Computed values

Calculations on hcp La [P63/mmc] with PET-MAD-S 1.6 (machine-learned potential) yield a volume of 37 Å³ per atom. As measured, La (Fm-3m) has a volume of 37.03 Å³/atom (diffraction).